DFT results

[HSE06+D3] tetrafluoromethane phase II, +1% biaxial strain parallel to (001): volume = 13.6 Å³/atom; vs experiment: unstrained CF4 (C2/c): volume 13.32 Å³/atom (diffraction)
[rSCAN] intermetallic CrFeIr₂ in Pmmm: density of electronic states g(E) within roughly 0.2 eV on either side of the Fermi level = 0.847 states/eV per atom, Fermi velocity averaged over the Fermi surface = 3.643 10⁵ m/s, spin polarization around the Fermi energy = -2.89 %, largest local spin magnetic moment μ_spin = 3.201 Bohr magnetons